Computed values

formula	space group	case	functional	remark	compression modulus [GPa]	experimental value
InN	-	-	SevenNet-0+D3(BJ) (machine-learned potential)	-	119	bulk modulus 125.5 GPa (wurtzite, fitted with unusually high pressure derivative 12.7, angle-dispersive X-ray diffraction)
VNiAs	F-43m	on the lattice of VNiSb	SevenNet-l3i5 (machine-learned potential)	-	96	-
LaYO3	P3m1	-	GGA-PBEsol	-	133	-
tetragonal FeCo3PtNi3	No. 115	-	MACE-MPA-0 (machine-learned potential)	-	208	-
orthorhombic Fe7Pt8Mn	No. 65	-	SevenNet-0 (machine-learned potential)	-	156	-
trigonal ordered Ga0.5Al0.5P0.5Sb0.5	No. 156	-	GGA-PBE	-	55	-
orthorhombic ordered InP0.4As0.6	No. 44	-	GGA-PBE	-	52	-
trigonal MgCo7O8	No. 156	-	SevenNet-0 (machine-learned potential)	not the ground state	102	-
Mo	-	-	revPBE	-	259	bulk modulus 261.2 GPa (bcc, polycrystal, 293 K)
cubic ordered Zn0.5Cd0.5Al2O4	No. 216	-	MACE-MPA-0 (machine-learned potential)	-	175	-
orthorhombic ordered Ga0.25In0.75Sb	No. 38	-	GGA-PBEsol	-	44	-
wurtzite InP	-	-	DFT-LDA	-	72	InP (F-43m): bulk modulus 71 GPa (from measured elastic constants)